Compound & Symmetry & Case & measured & Method & Remark & Volume [Å³/atom] \\
\hline
Sb4Te3 & R-3m & -1.5% biaxial strain in the (0001) plane & unstrained Sb4Te3 (R-3m): volume 31.50 Å³/atom (293 K, diffraction) & rev-vdW-DF2 & - & 31.8 \\
Cu$_2$SiTe$_3$ & Cc, No. 9 & - & - & PBEsol & - & 25.4 \\
HfTiN$_2$O & I4mm, No. 107 & - & - & HSE06 & - & 15.5 \\
ScNb$_3$C$_2$P$_2$ & P3m1, No. 156 & - & - & HISS & - & 13.6 \\
RuP4 & C2221 & - & RuP4 (P-1): volume 15.44 Å³/atom (diffraction) & HSE06 & - & 15.3 \\
MgAuB$_4$ & P6/mmm, No. 191 & - & - & mBEEF & - & 9.7 \\
Lu$_2$NO & Fd$\bar{3}$m, No. 227 & - & - & PBEsol & - & 12.7 \\
Ga$_3$PAsSb & P3m1, No. 156 & P3m1 chemical order, 17% hetero-pairs & - & PET-MAD-S 1.6 (machine-learned potential) & - & 23.9 \\
K3TaSeTe3 & R3m & +1% uniaxial strain along [0001] & - & HSE06 & - & 38.9 \\
Si$_4$CSn$_3$ & R3m, No. 160 & 2 GPa & - & r²SCAN & - & 22.4 \\
TaCoNi2Al4 & P4/mmm & - & - & MS-B86bl & - & 13.2 \\
Ti$_3$Ni$_2$Si$_3$Ge & Cm, No. 8 & - & - & r2SCAN+rVV10 & - & 13.7 \\
AgBC4N4 & P-43m & -1.6% biaxial strain in the (001) plane & - & GAM & - & 19.9 \\
InGe$_3$O$_6$H$_3$ & R3m, No. 160 & - & - & r²SCAN & - & 14.3 \\
Cs$_2$TlAlCl$_6$ & Fm$\bar{3}$m, No. 225 & - & - & revM06 & - & 31.2 \\
SrAlGe & P$\bar{6}$m2, No. 187 & - & - & r²SCAN & - & 25.5 \\
Pt$_2$AgAuGa$_4$ & Pm, No. 6 & - & - & HSE06 & - & 16.8 \\
Pd$_3$S & Cmcm, No. 63 & - & - & HSE06 & - & 15.7 \\
CrRu$_2$Pt$_6$ & C2/m, No. 12 & - & - & MACE-MPA-0 (machine-learned potential) & not the ground state & 14.9 \\
CsCl-type TiRu & - & - & volume 14.42 Å³/atom (diffraction) & PBEsol & - & 14.1 \\
Ti$_7$Mo$_6$ & R$\bar{3}$m, No. 166 & -0.75% (0001) biaxial strain & - & EAM (force field) & - & 17.7 \\
Au$_7$Cu & I4/mmm, No. 139 & - & - & BEEF-vdW & - & 17.9 \\
lanthanum diphosphide (LaP$_2$) & Fm$\bar{3}$m, No. 225 & - & LaP2 (Cc): volume 22.77 Å³/atom (diffraction) & HSEsol & - & 25.4 \\
Ba$_3$O & Cmme, No. 67 & - & - & HSE06 & - & 56.1 \\
Ti$_2$Ir & Fd$\bar{3}$m, No. 227 & -1.2% (111) biaxial strain & - & PET-OMAD-S (machine-learned potential) & - & 15.8 \\
TaNbO$_4$ & Pmn2$_1$, No. 31 & - & - & MACE-MPA-0 (machine-learned potential) & - & 12.2 \\
YNbN2 & P3m1 & P3m1 order with 12% unlike pairs & - & r²SCAN & - & 12.4 \\
SbGa$_3$P$_2$As$_2$ & Cm, No. 8 & - & - & LDA & - & 21.8 \\
MgSb4 & P21/c & - & - & PBEsol & - & 30.9 \\
SnGePb$_4$ & Cm, No. 8 & under uniaxial strain of -2% in the [010] direction & - & PET-OMAD-S (machine-learned potential) & - & 36.6 \\
FeCo$_4$Ni$_2$ & R3m, No. 160 & -0.5% (0001) biaxial strain & - & SevenNet-0 (machine-learned potential) & - & 10.3 \\
SrCuSe2 & Cmcm & - & - & SevenNet-l3i5 (machine-learned potential) & - & 26.8 \\